zero-dimensional perovskite tetracesium lead hexabromide [R-3c] by LDA -> volume 38.5 Å³ per atom; vs experiment: volume 42.74 Å³/atom (293 K, diffraction)
PrNi [Cmcm] by MACE-MPA-0 (a learned potential that was trained on PBE), at its own relaxed structure and not DFT's -> volume 22.5 Å³ per atom; vs experiment: volume 22.06 Å³/atom (diffraction)
green phase BaTm2CuO5 by BLYP -> volume 14.1 Å³ per atom; vs experiment: volume 13.28 Å³/atom (diffraction)
alpha-tungsten carbide by RPBE -> volume 10.6 Å³ per atom; vs experiment: volume 10.38 Å³/atom (diffraction)